DFT results

According to DFT (LDA), VF₅ (space group Cc) (at 2 GPa) has a calculated Eg of 3.4 eV. According to GW (G0W0 from r2SCAN), Zn₄HgSe₂Te₃ (space group R3m) (uniaxial strain ε = +1.2% along [112̄0]) has a calculated Eg of 0.6 eV. At the DFT (LDA) level, KRbIn2As2O (space group Cm) shows a calculated Eg of 0.6 eV. According to hybrid DFT (HSE06), Ga₂BeSiN₄ (space group I4̄2m) has a calculated Eg of 4.7 eV. At the hybrid DFT (HSE06) level, LuBiO4 (space group C2/c) shows a calculated Eg of 2.0 eV. At the DFT (PBEsol) level, Ga₃PSb₂ (space group I4̄m2) (at 1.5 GPa) shows a calculated Eg of 0.2 eV. At the EV93 level, BeAu2SiS4 (space group I-4) shows a calculated Eg of 1.6 eV. At the GW (G0W0 from LDA) level, LiKS (space group P4/nmm) (in the unit cell of RbLiS) shows a calculated Eg of 4.5 eV. According to hybrid DFT (HSE06), NbYO₄ (space group P2/c) (uniaxial strain ε = -1.2% along [100]) has a calculated Eg of 5.1 eV. In experiments on unstrained NbYO4 (C2/c), the band gap is 4.1 eV (powder, absorption edge and luminescence excitation). At the DFT (PBEsol) level, Ni₂NbCd (space group P4/mmm) (in the unit cell of CdNbPt₂) shows a calculated Eg of 0.0 eV. According to DFT (PBEsol), InCu₂Au (space group I4̄m2) has a calculated Eg of 0.0 eV. At the DFT (LDA) level, Cu₃Ni (space group Pm3̄m) (in the unit cell of PtCu₃) shows a calculated Eg of 0.0 eV. Experimentally, unstrained Cu0.75Ni0.25 (alloy, Fm-3m) has a band gap of 0 eV (metallic, no gap).